Sr2CrN3 (P-1): theory against experiment

Volume
- calculated, MS2: 15.58 Å³/atom
- calculated, HSE06: 15.44 Å³/atom
- calculated, PBEsol: 15.18 Å³/atom
- calculated, r2SCAN+rVV10: 15.37 Å³/atom
- calculated, PET-OMat-S (machine-learned potential): 15.83 Å³/atom
- calculated, CHGNet 0.3.0 (machine-learned potential): 16.01 Å³/atom
- calculated, r2SCAN: 15.55 Å³/atom
- calculated, PBE: 15.82 Å³/atom
- measured: 15.60 Å³/atom (173 K, diffraction)